First-principles data

[G0W0 with spin-orbit coupling] chalcopyrite BeGeN₂: theoretical energy band gap = 4.99 eV [expt.: BeGeN2 (Pmc21): band gap = 4.9 eV (powder, diffuse reflectance)]
[HSE06] STeZn₂ in R3m: theoretical energy band gap = 1.29 eV [expt.: ZnS0.5Te0.5 (alloy): band gap = 2.36 eV]
[HSE06] Ba₂YInSe₅ (barium yttrium indium selenide) in Cmc2₁: theoretical energy band gap = 2.11 eV [expt.: band gap = 2.31 eV (powder, diffuse reflectance)]
[DD-r2SCANH with spin-orbit coupling] As₄Si₂Sr₃ in C2/c: theoretical energy band gap = 1.71 eV
[DD-r2SCANH with spin-orbit coupling] GaMg₂O₆Sb in R3: theoretical energy band gap = 6.62 eV
[r2SCAN+rVV10] MgCd₃Se₄ (magnesium cadmium selenide) in P-43m: theoretical energy band gap = 1.55 eV
[HSE06] AgCd₂AlS₄ (silver cadmium aluminum sulfide) in Pmn2₁: theoretical energy band gap = 2.63 eV
[r2SCAN+rVV10] F₆InSb in R-3: theoretical energy band gap = 3.22 eV
[HSE06] Ba2Ca(BO3)2 in C2/m: theoretical energy band gap = 5.90 eV
[G0W0 with spin-orbit coupling] SrMoO₄ (strontium molybdenum oxide) in C2/m: theoretical energy band gap = 7.27 eV
[DD-r2SCANH with spin-orbit coupling] α-SrSiO3 in C2/c: theoretical energy band gap = 8.60 eV
[HSE06] Li₂PdO₃ (lithium palladium oxide) in C2/m: theoretical energy band gap = 3.20 eV [expt.: band gap = 2.29 eV (UV-vis diffuse reflectance)]
[HSE06] HgCd₂S₃ (mercury cadmium sulfide) in Cc: theoretical energy band gap = 1.52 eV
[HSE06] Ca₃In₂O₆ (calcium indium oxide) in Pbam: theoretical energy band gap = 3.33 eV
[PBEsol] Ti6N5 in C2/m: theoretical energy band gap = 0.00 eV
[r²SCAN] Sc4Zr3O12 in P-1: theoretical energy band gap = 4.59 eV
[r2SCAN+rVV10] Mg3Al2S6 in R3: theoretical energy band gap = 3.60 eV
[HSE06] Cu₂GeHgSe₂Te₂ in C2: theoretical energy band gap = 0.42 eV
[HSE06] Mg2InTaO6 in R3: theoretical energy band gap = 5.52 eV
[HSE06] BiScS₃ (bismuth scandium sulfide) in Pnma: theoretical energy band gap = 2.34 eV
[HSE06] CdHg₂STe₂ in I-4m2: theoretical energy band gap = 0.48 eV
[HSE06] perovskite NaSbO3 in Pnma: theoretical energy band gap = 3.05 eV [expt.: NaSbO3 (ilmenite, R-3): band gap = 3.6 eV]
[r2SCAN+U] MgCrSi4O10 in P4/ncc: theoretical energy band gap = 3.57 eV
[r2SCAN+rVV10] Sb2TeSe2 in Pnma: theoretical energy band gap = 0.75 eV
[DD-RSH-CAM with spin-orbit coupling] YHfF₇ (yttrium hafnium fluoride) in P2₁: theoretical energy band gap = 13.59 eV
[HSE06] CaIr₂O₆ (calcium iridium oxide) in P-31m: theoretical energy band gap = 1.46 eV
[r²SCAN] Mn₂O₆Te in P4₂/mnm: theoretical energy band gap = 0.60 eV
[an optimally tuned hybrid with spin-orbit coupling] t-O₂Zr: theoretical energy band gap = 6.17 eV [expt.: band gap = 5.8 eV (tetragonal)]
[HSE06] AgGa3As2Se2 in P-4m2: theoretical energy band gap = 0.94 eV
[r²SCAN] intermetallic Pr₃Pt₈Ga₃ in Immm (remark: 4f levels left out): theoretical energy band gap = 0.00 eV
[G0W0 with spin-orbit coupling] pyroxene-type BiGaO₃: theoretical energy band gap = 3.32 eV
[QSGW] Se₂Si in P-3m1: theoretical energy band gap = 1.65 eV [expt.: Se2Si (phase not stated): band gap = 2.4 eV]